Simulation summary

Within GGA-PBEsol, Ge$_3$O$_4$ in P4$_2$/mbc is found to have a V/N of 13.0 Å³/atom.
Within r²SCAN, the Sc-Cu-Al compound ScCu$_2$Al$_3$ in P6/mmm is found to have a V/N of 15.6 Å³/atom.
Within HSE, CdZn$_4$S$_2$Te$_3$ in Cm is found to have a V/N of 26.2 Å³/atom.
Within PET-OMAD-S+D3(BJ) (machine-learned potential), ZnSbI in Cmcm is found to have a V/N of 31.0 Å³/atom.
Cr$_8$B$_3$C in C2 was studied in r²SCAN, where its V/N equals 9.1 Å³/atom.
Y$_2$Ag$_2$Te$_3$S in Cm was studied in PET-OMat-S (machine-learned potential), where its V/N equals 27.8 Å³/atom.
Within MACE-MPA-0+D3(BJ) (machine-learned potential), Rb₂TlFeO₄ in No. 82 (remark: not the ground state) is found to have a V/N of 18.9 Å³/atom.
Experimentally, RbScO2 (P63/mmc) has a volume of 14.63 Å³/atom (diffraction). RbScO2 in I-42d was studied in HSE, where its V/N equals 19.2 Å³/atom.
Within GGA-PBEsol, the magnesium hafnium nitride MgHf$_5$N$_6$ in C2/m is found to have a V/N of 11.1 Å³/atom.
Within HSE, the calcium yttrium oxide CaY$_2$O$_4$ in Fd-3m is found to have a V/N of 15.7 Å³/atom.
Within EAM (force field), Pt8Pd in I4/mmm is found to have a V/N of 15.0 Å³/atom.
Experiment gives MoPt2 (Immm) a volume of 15.06 Å³/atom (diffraction). Within EAM (force field), the Mo-Pt compound MoPt$_2$ in Immm is found to have a V/N of 15.4 Å³/atom.
In the lab, FeAl (Pm-3m) shows a volume of 12.32 Å³/atom (diffraction). iron monoaluminide (FeAl) in Imma was studied in r2SCAN+rVV10, where its V/N equals 12.6 Å³/atom.
the barium vanadium oxide Ba$_2$VO$_4$ in I4/mmm was studied in r²SCAN, where its V/N equals 15.2 Å³/atom.
La$_2$YIn$_3$Se$_5$S in P1 was studied in r²SCAN, where its V/N equals 30.3 Å³/atom.
the yttrium zirconium selenide YZrSe$_3$ in P2$_1$/m was studied in r2SCAN+SOC, where its V/N equals 24.3 Å³/atom.